Calculated properties

| Crystal | Symmetry | System | experiment | Method | Remark | Result |
|---|---|---|---|---|---|---|
| Cu3Ni | P4/mmm | - | - | DFT-PBEsol | - | crystal density 9.299 g/cm^3; nearest-neighbor distance averaged over all atoms 2.487 Å; cell length a 2.508 Å; lattice parameter c 7.077 Å; Cu-site bond length averaged over the 12 nearest neighbours 2.512 Å |
| ordered Hf0.2Zr0.8Zn | P4/mmm | - | - | hybrid DFT (HSE06) | - | bulk modulus B0 113 GPa |
| ordered MgS0.6Se0.4 | Immm | - | - | PET-MAD-S 1.6 (machine-learned potential) | - | G_VRH 50.79 GPa; Hill-averaged Young's modulus 123.7 GPa; ν (Hill average) 0.218; isotropic aggregate VP 6.513 km/s; polycrystalline shear wave velocity 3.912 km/s; Debye temperature from elastic constants 484.5 K |
| rutile SnO2 | P42/mnm | biaxially strained by -1.5% in the (100) plane | unstrained SnO2 (P42/mnm): volume 11.91 Å³/atom (diffraction) | DFT (LDA) | - | V/N 12.1 Å3/atom |
| Cs2MoF6 | P-3m1 | - | - | vdW-DF2 | - | calculated energy band gap 0.19 eV |
| TiNb2Ru4Al | R-3m | ordered R-3m structure with 50% unlike-atom pairs | - | r²SCAN+SOC | - | calculated energy band gap 0.00 eV |
| La3Cu2O7 | I4/mmm | using the La3Pd2O7 cell parameters | - | hybrid DFT (HSE06) | - | N(E) within ~0.4 eV of EF 0.164 states/eV per atom |
| HfIrCu | Cmcm | - | - | OFR2 | - | V/N 15.8 Å3/atom |
| Bi6SeTe8 | P3m1 | - | - | r²SCAN+rVV10 | - | crystal density 7.585 g/cm^3; nearest-neighbor distance averaged over all atoms 3.077 Å; cell length a 4.374 Å; lattice parameter c 31.09 Å; Bi-site bond length averaged over the 6 nearest neighbours 3.145 Å |
| TiAl2 | I41/amd | P = 5 GPa | TiAl2 (Cmmm) at ambient pressure: volume 16.09 Å³/atom (diffraction) | SOGGA | - | V/N 14.9 Å3/atom |
| CSe2 | P42/mnm | - | - | rVV10 | doubtful: two programs disagree under rVV10 | ν (Hill average) 0.377 |
| KGaGeO4 | C2 | - | - | MACE-MPA-0 (machine-learned potential) | - | V/N 17.1 Å3/atom |